Simulation summary

Crystal, Space group, Theory, Heat of formation [eV/atom], lab value
aluminum tungsten oxide (Al₂WO₆), "P3̄1m, #162", HSE, -2.63, -
Laves phase CsBi2, Fd-3m, r2SCAN+rVV10, -0.40, -
Sc3SiS2, Immm, r²SCAN, -1.70, -
manganese hydride (Mn₄H₇), "P2₁/m, #11", r2SCAN+rVV10, -0.09, -
intermetallic Sc₂RuCu, "P4/mmm, #123", r²SCAN, -0.49, -
zinc telluride (ZnTe), -, HSE, -0.62, formation enthalpy -119 kJ/mol (at 298 K)
intermetallic Sc₄CoRu₃, "I4/mmm, #139", r²SCAN, -0.50, -
Tm(SeO3)F, P21/c, r2SCAN+rVV10, -2.67, -
intermetallic FeNiAl₅, "Amm2, #38", r²SCAN, -0.32, -
Bi3O3S, R-3, r²SCAN, -0.93, -
calcium manganese tin oxide (CaMn₂SnO₆), "P2₁, #4", r2SCAN+U, -2.22, -
calcite-type ScBO3, R-3c, HSE, -3.18, -
strontium yttrium copper sulfide (SrYCuS₃), "Pnma, #62", r2SCAN+rVV10, -1.97, -
hafnium germanide (Hf₂Ge), "I4/mcm, #140", r²SCAN, -0.72, -
intermetallic Ti₂ReRh, "Fm3̄m, #225", r²SCAN, -0.73, -
barium yttrium silver oxide (Ba₂YAgO₄), "P4/mmm, #123", r²SCAN, -2.62, -